Calculated properties

HSE gives ordered K1.5Na0.5HOCl in #6 a computed band gap of 5.4 eV.
GGA-PBEsol gives InLiO6Sn2 in #146 an average electron effective mass of 0.25 m_0.
GGA-PBEsol gives ordered Sn0.375Ge0.375Si0.25 in #156 a Debye temperature derived from elastic moduli of 293.7 K.
rSCAN gives PdNiTe4 in P2/m (+4.5% shear strain between [001] and [010]) a density of states within about 0.2 eV of the Fermi energy of 0.462 states/eV per atom.
SevenNet-l3i5 (machine-learned potential) predicts that lutetium niobate in #12 has a heat of formation of -3.1 eV per atom.
GFN1-xTB (tight binding) gives AlIn3NP3 in #8 a maximum phonon frequency at Γ (simulation cell) of 524.9 1/cm and a mixing enthalpy with respect to Cm In4NP3 and Cm Al4NP3 of -172.6 meV/atom.
PET-OMat-S (machine-learned potential) predicts that CdCsCuSe2 in #67 has a volume of 31 Å3/atom.
r²SCAN gives PdSeTe in #14 a density of states within about 0.4 eV of the Fermi energy of 0.499 states/eV per atom.
GGA-PBEsol predicts that wurtzite-derived Mg2N3P has an ε∞ (isotropic average) of 4.297 and a zero-frequency electronic refractive index (directional average) of 2.073.
GGA-PBEsol predicts that Ga4AlAs5 in R3m (remark: doubtful) has an ε∞ (isotropic average) of 13.06, a κl,avg (300 K) of 29.24 W/(m K), a κL perpendicular to c at 300 K of 32.45 W/(m K), a κL along the c axis at 300 K of 22.83 W/(m K), a direction-averaged lattice contribution to the thermal conductivity at 300 K with every element isotopically pure of 29.68 W/(m K) and a zero-frequency electronic refractive index (directional average) of 3.615.
HSE predicts that ordered CuSn0.5Si0.5O3 in #25 (remark: not the ground state) has a net magnetic moment μ of 0.2 Bohr magnetons per atom.
GGA-PBEsol gives AgAl in #59 an electron-phonon coupling constant λ of 0.251 and an electron mean free path (EMFP) at 300 K of 21.19 nm.
Experiment gives unstrained SiC (4H, P63mc) a band gap of 3.2 eV (300 K). GGA-PBEsol predicts that 4H-silicon carbide ((0001) biaxial strain, ε∥ = -3.6%, ε⊥ = 0) has a computed band gap of 1.8 eV.
TASK gives BaMgTeSe in Pm an average electron effective mass of 0.61 m_0.
PET-OMat-S+D3(BJ) (machine-learned potential) predicts that HfZrSnSe6 in P312 (-1.5% biaxial strain in the (0001) plane) has a volume of 24 Å3/atom.
PET-MAD-S 1.6 (machine-learned potential) predicts that BaMgPd2Zn in #119 has a minimum optical phonon frequency ω_min at the Γ point (imaginary modes negative) of 85.55 1/cm.
vdW-DF3-opt2 predicts that Hg2S3Se3Zn4 in #156 has a computed band gap of 0.3 eV.
PET-OMat-S (machine-learned potential) predicts that LiAg2NbSe2S2 in P2 has a bulk modulus of 18 GPa.
PET-OMAD-S (machine-learned potential) gives Be3MgS2Te2 in #160 a Hill shear modulus of 25.89 GPa, a polycrystalline Young's modulus (Hill) of 67.80 GPa, a second-order elastic constant C11 of 96.12 GPa, a second-order elastic constant C12 of 33.91 GPa, a second-order elastic constant C13 of 33.69 GPa and a second-order elastic constant C33 of 147.8 GPa.
In the lab, SrC2 (C2/c) shows a volume of 19.25 Å³/atom (diffraction). GGA-PBEsol predicts that strontium carbide-II in #15 has a volume of 19 Å3/atom.
optB88-vdW gives Al2GaSb3 in #146 a heat of formation of -0.2 eV per atom.
DD-RSH-CAM predicts that Ca3GeO5 in #215 has a computed lowest direct band-gap energy E_dir of 5.721 eV.
TPSS predicts that C2Cs2MgO6 in #166 (remark: doubtful) has a harmonic mean of the directional hole effective masses of 1.945 m_0.
DFT-LDA predicts that Sn2Pt2S6TeSe in Cm (remark: doubtful: it includes the strain energy of another functional's geometry) has a heat of formation of -0.5 eV per atom.
GGA-PBEsol predicts that Rh3Zn in Pmmm has an electron-phonon coupling constant λ of 0.319 and an electron mean free path (EMFP) at 300 K of 5.571 nm.
GGA-PBEsol gives As8B3Ga5 in #160 a minimum optical phonon frequency ω_min at the Γ point (imaginary modes negative) of 35.29 1/cm, a κl,avg (300 K) of 23.19 W/(m K), a κL perpendicular to c at 300 K of 25.97 W/(m K), a κL along the c axis at 300 K of 17.63 W/(m K) and a direction-averaged lattice contribution to the thermal conductivity at 300 K with every element isotopically pure of 23.75 W/(m K).
r2SCAN+SOC predicts that Mg6NiPd4Pt in #139 ([001] axis strained uniaxially by -0.8%) has a density of states within about 0.4 eV of the Fermi energy of 0.300 states/eV per atom.
HSE gives tantalum carbide in #63 a minimum optical phonon frequency ω_min at the Γ point (imaginary modes negative) of 149.1 1/cm.
Experimentally, unstrained C (graphite, P63/mmc) has a band gap of 0.0 eV (0 K). HSE predicts that graphite (carbon) in #194 ([11-20], [0001] shear strain component = +2.4%) has a computed band gap of 0.0 eV.
N12 gives Au2CdSiTe4 in #121 a volume of 30 Å3/atom.
r2SCAN+D4 gives AlAs2In5P4 in #156 a volume of 25 Å3/atom.
HSE predicts that I5Rb2STa in #107 has a computed lowest direct band-gap energy E_dir of 1.851 eV.